{"formula": "rhombohedral diyttrium carbide (Y2C)", "sg": "R-3m", "case": "uniaxially strained by -1.5% along [0001]", "xc": "DFT-PBEsol", "lattice constant a [Å]": 3.569, "lattice constant c [Å]": 17.99, "density [g/cm³]": 4.765, "mean distance to the nearest neighbour [Å]": 2.453, "shortest distance from C to its first shell of neighbours [Å]": 2.453, "longest distance from C to its first shell of neighbours [Å]": 2.453, "expt.": "unstrained Y2C (R-3m): a = 3.616, c = 17.965 Å"}